Q: What does LAK give for a neutral Hf interstitial in HfZrO4 (I41/a) (24-atom cell, from the pure elements) (remark: doubtful: it includes the strain energy of another functional's geometry)?
A: The formation energy E_f is 4.8 eV.

In experiments on YTaO4 (C2/c), the band gap is 5.0 eV (transmittance).
Q: What does PBE0@PBE give for M-yttrium tantalate?
A: The calculated band gap is 6.6 eV.

Q: What does vdW-DF-C09 give for the (001) surface of MnP-type NiSi (Pnma) (8.2 Å film) (remark: doubtful: it includes the strain energy of another functional's geometry)?
A: The γ_surf is 2.5 J/m2.

Q: What does DFT-PBEsol give for a (010)-oriented surface of monoclinic Ba2LaTaO6 (No. 12) (6.1 Å film)?
A: The γ_surf is 1.0 J/m2.

Task: estimate the DFT-PBE result for In substituting for Si in Co3NiSi8 (Pm-3m) (1 in 16).
Answer: average DOS within approximately ±0.4 eV of the Fermi level 0.316 states/eV per atom

Q: What does DFT-PBE give for a (100)-oriented surface of tetragonal Al3In (No. 139) (10.5 Å film)?
A: The average nearest-neighbor distance ⟨dNN⟩ is 2.967 angstrom, the slab thickness between the outermost nuclei is 9.261 angstrom and the minimum interatomic distance is 2.902 angstrom.

Task: estimate the rVV10 result for trigonal Pt4O4Se3S (No. 156).
Answer: single-crystal elastic constant C44 32.46 GPa, maximum phonon frequency at Γ (simulation cell) 399.1 cm⁻¹ and PtOSe–PtOS mixing energy (P3m1 endmembers as reference) -0.036 meV/atom

Q: What does DFT (LDA) give for a lead atom occupying an aluminum lattice site (next to 2 As and 2 P) in orthorhombic Al4P3As (No. 38) (25% Pb)?
A: The unit-cell edge length a is 3.928 angstrom, the cell parameter along the b axis is 8.280 angstrom, the length of lattice vector c is 11.07 angstrom, the average distance from the impurity site to the 4 nearest atoms is 2.664 angstrom and the ΔV_atom/V_atom is 8.593 %.

Q: What does DFT-PBE give for a (010)-oriented surface of monoclinic Bi2Sb2SeTe5 (No. 8) (4.3 Å film)?
A: The electron affinity χ is 3.5 eV.

Q: What does DFT-PBEsol give for the (100) surface of SiGe (Iba2) (10.2 Å film, hydrogen-capped)?
A: The distance between the slab's top and bottom atomic planes, not counting H is 7.956 angstrom and the minimum pair distance r_min (H atoms omitted) is 2.367 angstrom.

Task: estimate the DFT-PBE result for tetragonal Sc2PBr3 (No. 123).
Answer: unit-cell edge length a 5.381 angstrom and length of lattice vector c 5.322 angstrom

Task: estimate the DFT-PBE result for cubic LiSrIn3P4 (No. 215) (remark: doubtful: it includes the strain energy of another functional's geometry).
Answer: E_f -0.4 eV atom⁻¹